First-principles data

SCAN gives ordered Sn0.625Si0.375 (space group P-43m) a cell volume per atom of 29 Å³ per atom.
GLLB-SC gives NaLiTaNbO6 (space group R3) ((0001)-plane biaxial strain: -0.8%) a calculated band-gap energy of 5.7 eV.
MACE-MPA-0 (machine-learned potential) predicts that Ta3NbC4 (space group Cmmm) has a min. optical phonon freq. at Γ (imag. as negative) of 84.41 cm⁻¹.
PET-OMat-S+D3(BJ) (machine-learned potential) gives rutile TiO2 (space group P42/mnm) ((001)-plane biaxial strain: -2%) an E(ε) − E(0) of 9.429 meV atom⁻¹ and an avg. in-plane stress (+ = tension) of -7.427 GPa.
HSE06@PBE gives CsAsBr4 (space group Cmmm) a calculated smallest valence-to-conduction band gap at the same k-point of 2.701 eV.
HSE06@PBE gives ordered Ge1.5Si1.5N4 (space group C2) a calculated smallest valence-to-conduction band gap at the same k-point of 4.852 eV.
PBE predicts that Fe2NiB (space group Pnma) has an E_f of -0.2 eV atom⁻¹.
PBEsol predicts that PtCo2NiB2 (space group Cm) (on the lattice of MnCo2NiB2) has a density of states within about 0.2 eV of the Fermi energy of 0.706 states/eV per atom, a spin polarization ratio near the Fermi energy of 4.92 % and a largest local spin magnetic moment μ_spin of 0.462 Bohr magnetons.
PBEsol predicts that a nanosheet of InSbSeTe2 (remark: doubtful) has an EA of 4.4 eV.
optB88-vdW gives zinc-blende Si0.5Ge0.5 (space group F-43m) an E_f of 0.0 eV atom⁻¹.
PBEsol+SOC predicts that a sheet of HfNbSe4 (+0.5% uniaxial strain in its plane, at right angles to a shortest lattice vector) has a work function φ of 5.0 eV.
PBEsol+U predicts that tetragonal BaTiO3 (space group P4mm) (pressurized to 8 GPa) (remark: doubtful; without LO-TO splitting) has a highest-frequency Γ mode without LO–TO splitting of 516 cm⁻¹. As measured, BaTiO3 (P4mm) at ambient pressure has a highest zone-centre phonon of 519 cm⁻¹ (polycrystal, Raman).